trigonal C4HfSiTi2 (#156) was studied in LAK, where its reciprocal of the direction-averaged inverse hole effective mass equals 1.550 m_0. tetragonal GaIr2Mn (#123) (spins parallel) was studied in r²SCAN, where its volume equals 13.9 Å³/atom. Within PET-MAD-S 1.6 (machine-learned potential), V10MnCuSi4 (I-42m) (at 20 GPa) is found to have a volume of 11.4 Å³/atom. Measurements on unstrained GaNi3 (Cu3Au type, Pm-3m) find a band gap of 0 eV (a metal, no gap). tetragonal GaNi3 (#139) (+1.5% uniaxial strain along [110], other dimensions held) was studied in SOGGA11, where its calculated E_gap equals 0.00 eV. Within r2SCANh, LaInS2 (R-3m) (at 1.5 GPa) is found to have a calculated E_gap of 2.11 eV. Within AM05, RbTe (P-62m) (at 0.5 GPa) is found to have a volume of 46.1 Å³/atom. Within r²SCAN, orthorhombic F5GaHg (#71) (remark: doubtful) is found to have a reciprocal of the direction-averaged inverse hole effective mass of 1.578 m_0. monoclinic CdI2O2Sr2 (#12) was studied in GGA-PBEsol, where its enthalpy of formation equals -2.02 eV/atom. Within HSEsol, rhombohedral Co3NiPt (#160) (+0.75% uniaxial strain along [010]) is found to have a density of states within about 0.2 eV of the Fermi energy of 0.275 states/eV per atom, a spin polarization near E_F of -13.57 %, a maximum spin magnetic moment on a single atom of 2.291 Bohr magnetons, a strain energy per atom of -28.42 meV/atom and a uniaxial stress σ (positive in tension) of -3.723 GPa. Within HSE06+D3, monoclinic O2SSeTe2 (#6) (+1% biaxial strain in the (001) plane) is found to have a calculated direct gap E_g,dir of 2.319 eV and an optical transition energy (median) of 5.166 eV. Within GGA-PBEsol, cubic Cs3F6In (#225) is found to have an enthalpy of formation of -2.72 eV/atom. trigonal PtS6Se2Zr3 (#156) was studied in HSE06+D3, where its calculated direct gap E_g,dir equals 1.742 eV. Within r²SCAN, hexagonal Bi2Hf3RuZr3 (#189) is found to have a volume of 22.2 Å³/atom. AsS2 (Pa-3) was studied in LDA (VWN), where its calculated E_gap equals 0.00 eV. monoclinic Ni6Rh3TaV2 (#12) (+4.5% biaxial strain in the (100) plane, other dimensions held) was studied in GGA-PBEsol, where its density of states within about 0.4 eV of the Fermi energy equals 1.069 states/eV per atom, its strain energy per atom equals 81.21 meV/atom and its ⟨σ_∥⟩ (tension positive) equals 21.31 GPa. tetragonal CuH3K (#139) was studied in GGA-PBEsol, where its volume equals 11.2 Å³/atom. Within HSE06+D3, rhombohedral AsBrC (#160) is found to have a volume of 33.8 Å³/atom. trigonal S6SnTaTi (#156) (+1% uniaxial strain along [11-20], other dimensions held) was studied in r2SCAN+D3(BJ), where its average nearest-neighbor distance equals 2.480 Å. Within GGA-PBEsol, In2B2Al3As7 (R3m) (-2% biaxial strain in the (0001) plane) is found to have a volume of 21.1 Å³/atom. MnNiTe (R3m) was studied in r²SCAN, where its reciprocal of the direction-averaged inverse hole effective mass equals 0.140 m_0 and its maximum spin magnetic moment on a single atom equals 3.995 Bohr magnetons. tetragonal BIn4P5 (#119) was studied in GGA-PBEsol, where its enthalpy of formation equals -0.01 eV/atom. Within WC, monoclinic Ba6SSe3Te2 (#12) (-0.8% biaxial strain in the (100) plane) is found to have a calculated direct gap E_g,dir of 2.060 eV. triclinic C16H4Cl4N4 (#2) (-0.5% biaxial strain in the (010) plane) was studied in r2SCAN+D3(BJ)-ATM, where its calculated direct gap E_g,dir equals 1.757 eV. tetragonal Cu2Rb2S4Ti (#132) (+1% biaxial strain in the (001) plane, other dimensions held) was studied in HSE, where its calculated direct gap E_g,dir equals 3.018 eV. Experiment gives Ba2O4Zr (I4/mmm) a volume of 17.16 Å³/atom (diffraction). Ruddlesden-Popper Ba2O4Zr was studied in r²SCAN, where its volume equals 16.9 Å³/atom. Within rVV10, rhombohedral BiSbTe3 (#160) is found to have a volume of 35.1 Å³/atom. rhombohedral Nb6V (#148) (+0.75% biaxial strain in the (0001) plane) was studied in r²SCAN, where its density of states within about 0.2 eV of the Fermi energy equals 1.458 states/eV per atom, its strain energy per atom equals 1.047 meV/atom and its ⟨σ_∥⟩ (tension positive) equals 1.065 GPa. tetragonal CuEr2O4 (#139) was studied in SevenNet-l3i5 (machine-learned potential) (remark: without LO-TO splitting), where its ω_max(Γ) equals 582 cm^-1. Within PET-OMat-S (machine-learned potential), Pd3Co7 (C2/m) is found to have a volume of 12.3 Å³/atom. cubic AlCoCu (#216) was studied in r²SCAN, where its volume equals 13.7 Å³/atom. rhombohedral Co3GaLa2 (#166) was studied in PBEsol+DMFT, where its maximum PM-phase persistent d-shell moment equals 0.211 Bohr magnetons, its max. instantaneous d moment equals 1.449 Bohr magnetons and its effective mass enhancement equals 1.442. phi-AgIn2 (+1.5% uniaxial strain along [110]) was studied in HSEsol, where its density of states within about 0.2 eV of the Fermi energy equals 0.302 states/eV per atom.